Within r2SCAN+rVV10, orthorhombic TiNiSi [#62] is found to have a DOS within ~0.4 eV of EF of 0.468 states/eV per atom.
vacancy-ordered double perovskite potassium hexachlorotitanate(IV) (+1.6% strain along the [110] axis, no transverse cell relaxation) was studied in GGA-PBE, where its calculated Eg (direct) equals 2.127 eV.
Within GGA-PBE, Sn₃GeO₈ [#12] (biaxial ε∥ = +3%, (001) plane) is found to have a calculated band gap of 0.7 eV.
ZrCo₂ [#227] (+1.5% (001) biaxial strain, out-of-plane dimension fixed) was studied in DFT-LDA, where its DOS within ~0.2 eV of EF equals 1.297 states/eV per atom.
Within PET-MAD-S 1.6 (machine-learned potential), BaZrO2 [R3m] (-3% uniaxial strain along [0001]) is found to have an atomic volume of 20 A^3/atom.
Nb₂VN₃ [#164] was studied in GGA-PBEsol, where its atomic volume equals 10 A^3/atom.
beta-platinum(IV) oxide [#58] (biaxial ε∥ = +1.2%, (001) plane) was studied in GGA-PBE (remark: without LO-TO splitting), where its highest Γ-point phonon frequency equals 650 cm^-1. Experimentally, unstrained PtO2 (α, P-3m1) has a highest zone-centre phonon of 560 cm⁻¹ (Eg, highest of Raman-active modes only, Raman scattering).
Hg2SSe [R3m] (on the lattice of Cd2SSe) was studied in GGA-PBEsol, where its Voigt–Reuss–Hill shear modulus equals 13.40 GPa, its VRH Young's modulus equals 37.56 GPa, its C11 equals 86.62 GPa, its C12 equals 53.52 GPa, its C13 equals 49.10 GPa and its C33 equals 93.49 GPa.
Within GGA-PBE, chalcopyrite magnesium silicon arsenide is found to have an atomic volume of 24 A^3/atom.
MgZnAl₄O₈ [#216] (biaxial ε∥ = +2.4%, (001) plane) was studied in MACE-MPA-0+D3(BJ) (machine-learned potential), where its atomic volume equals 10 A^3/atom.
Pb₇SSe₃Te₃ [#8] was studied in PET-OMat-S (machine-learned potential), where its atomic volume equals 32 A^3/atom.
Within GGA-PBEsol, rock-salt GeSe [Fm-3m] is found to have an atomic volume of 21 A^3/atom. Measurements on GeSe (Pnma) find a volume of 22.57 Å³/atom (diffraction).
MgZnO₂ [#156] (biaxial ε∥ = +1%, (0001) plane) was studied in GGA-PBE, where its frequency of the lowest Γ-point optical mode (negative values denote imaginary frequencies) equals 135.4 cm^-1, its relative permittivity εr (electronic contribution, averaged over directions) equals 3.793 and its mean long-wavelength refractive index equals 1.948.
CaAl₂HfO₆ [#44] was studied in HSE06@PBE, where its calculated band gap equals 6.1 eV.
Within GGA-PBE, NiV₂S₄ [#12] is found to have an atomic volume of 15 A^3/atom.
Within r²SCAN, Na₂BaV₄O₁₂ [#123] is found to have a largest local magnetic moment (spin contribution) of 0.000 μB.
Within Tersoff (force field), SiGe₇ [#156] (-1.5% [0001] uniaxial strain) is found to have an E_strained − E_unstrained of 2.499 meV atom⁻¹ and a σ (uniaxial, tension positive) of -2.400 GPa.
Within DFT-LDA, Sn₂SSe [#166] is found to have a C44 of 54.65 GPa, a Poisson's ratio (Voigt–Reuss–Hill average) of 0.265, a polycrystalline longitudinal sound velocity of 4.247 km/s, a transverse acoustic velocity vT in polycrystalline form of 2.401 km/s and a Debye temperature from elastic constants of 274.2 K.
GaB3N2As2 [Pmm2] was studied in rev-vdW-DF2, where its atomic volume equals 14 A^3/atom.
SnSi₃Ge₄ [#215] was studied in GFN1-xTB (tight binding), where its frequency of the lowest Γ-point optical mode (negative values denote imaginary frequencies) equals 52.32 cm^-1.
Ti₃VSi₈ [#21] was studied in GGA-PBE, where its DOS within ~0.4 eV of EF equals 0.318 states/eV per atom.
Within GGA-PBEsol, WMoN₂ [#25] (shear strain of +4.5% between the [001] and [100] directions) is found to have an average nearest-neighbor distance of 2.152 Å, a minimum distance from W to its nearest neighbors of 2.143 Å and a first-shell W bond distance (max.) of 2.199 Å.
Within r²SCAN, CaH2GeO4 [I-42d] (at 9 GPa) is found to have a calculated Eg (direct) of 5.352 eV.
Within PET-OMAD-S (machine-learned potential), Si₂As₃PO₁₄ [#1] (biaxial ε∥ = -1%, (001) plane) is found to have an atomic volume of 10 A^3/atom.
Within GGA-PBE, FeCoB₂ [#26] is found to have an atomic volume of 8 A^3/atom.
Within GGA-PBEsol, Li₂Mg₂CO [#160] (P = 3 GPa) is found to have a volumetric change of -3.558 %.
Within GGA-PBE, Ca₄CSeI₂ [#12] (remark: doubtful) is found to have a mh* (harmonic average over directions) of 1.999 mₑ.
Within GGA-PBEsol, rock-salt VC [Fm-3m] (remark: without LO-TO splitting) is found to have a highest Γ-point phonon frequency of 573 cm^-1.
Within rev-vdW-DF2, Pt2SSeTe2 [Pm] (+1% biaxial strain in the (001) plane) is found to have a first-shell S bond distance (max.) of 2.521 Å and an out-of-plane strain normal to (001) of -0.723 %.
SnGeSi₂O₈ [#35] was studied in HSE06@PBE, where its calculated Eg (direct) equals 3.979 eV.
A 2D sheet of SnSb₂Te₄ (in-plane εxx = εyy = -1%) was studied in HSE06@PBE, where its calculated band gap equals 0.8 eV.
A 2D sheet of gallium(II) telluride was studied in HSE06@PBE, where its calculated Eg (direct) equals 2.288 eV.